C16H16Ag2F6N2O6S4 (P-1)
functional: r²SCAN+rVV10
C45: -2.9 GPa
C46: 1.8 GPa
C56: -1.1 GPa

intermetallic Sc2Ir3Al (P63/mmc)
functional: r2SCAN meta-GGA
⟨V_Bader⟩(Sc): 10.6 Å3
⟨V_Bader⟩(Ir): 23.7 Å3
⟨V_Bader⟩(Al): 5.4 Å3

Na2Sc2PaSe6 (C2/m)
functional: r²SCAN+rVV10
conduction-band effective mass at 18° from the a axis: 0.85 m_0
effective electron mass in the b direction: 1.2 m_0
effective mass of electrons at an angle of 18° to the normal of the ab plane: 1.4 m_0

intermetallic MoNi2Ir (Pnma)
functional: r2SCAN meta-GGA
N(E_F) including spin-orbit coupling: 0.73 per eV per atom

Mg2Ir5B2As (P4/mbm)
functional: r2SCAN meta-GGA
unscreened Drude plasma energy: 4.22 eV
lowest unscreened intraband plasma energy over electric-field directions: 3.06 eV
solar absorptance of an opaque sample: 46 %
visible light transmission (VLT) through a 10 nm film: 25 %
absorptive part ε_2 of the interband dielectric function averaged from 800 to 2500 nm: 23

AgMn(SeO4)2 (P-1)
functional: r2SCAN meta-GGA
C24: 1.1 GPa
C25: 3.6 GPa
C26: 5.5 GPa
C34: 7.2 GPa
C35: 4.1 GPa
C36: 2.4 GPa

La3Rh4In7 (C2/m)
functional: r2SCAN meta-GGA
plasma frequency: 3.16 eV
Fermi velocity v_F (rms): 4.20 ×10⁵ m/s
λ × ρ_0: 21.6 ×10⁻¹⁶ Ω m²
ω_p,min: 2.09 eV
maximum plasma frequency: 4.18 eV
ρλ along the most favorable axis: 12.8 ×10⁻¹⁶ Ω m²

KBaPS4 (Pnma)
functional: r²SCAN+rVV10
m_e*: 0.81 m_0

PuHCl6 (C2/c)
functional: r²SCAN+rVV10
Pu spin moment magnitude (with SOC): 2.96 μB
total spin magnetic moment with spin-orbit coupling: 2.85 μB per formula unit

La4IrO7 (C2/m)
functional: r2SCAN meta-GGA
iridium site moment: 0.17 μB

La8SiTe4S3 (R-3m)
functional: r²SCAN+rVV10
average partial charge on lanthanum by Bader partitioning: 1.53 e
average partial charge on silicon by Bader partitioning: -2.01 e
average partial charge on tellurium by Bader partitioning: -1.35 e
average partial charge on sulfur by Bader partitioning: -1.60 e

intermetallic YPt4Ga (Cmcm)
functional: r2SCAN meta-GGA
R(450 nm): 55 %
R(550 nm): 60 %
R(633 nm): 61 %
R(650 nm): 61 %

Tb2GeB2O8 (Pbcn)
functional: r2SCAN meta-GGA
cell volume per atom: 10 Å3/atom
lab value: volume 10.60 Å³/atom (293 K, diffraction)

Ti8C3ON4 (R-3m)
functional: r2SCAN meta-GGA
Ti–N nearest-neighbor distance: 2.08 angstrom
Ti–C nearest-neighbor distance: 2.12 angstrom
Ti–O nearest-neighbor distance: 2.19 angstrom

SrTcPH (P4/nmm)
functional: r2SCAN meta-GGA
strontium 4d density of states at the Fermi energy per eV per strontium atom: 0.087
technetium 4d density of states at the Fermi energy per eV per technetium atom: 1.32
phosphorus 3p density of states at the Fermi energy per eV per phosphorus atom: 0.15
hydrogen 1s density of states at the Fermi energy per eV per hydrogen atom: 0.010

La2FeCoGe2C (Cm)
functional: r2SCAN meta-GGA
Co–C nearest-neighbor distance: 1.79 angstrom
Fe–C nearest-neighbor distance: 1.79 angstrom
Co–Ge nearest-neighbor distance: 2.39 angstrom
Fe–Ge nearest-neighbor distance: 2.40 angstrom
La–C nearest-neighbor distance: 2.75 angstrom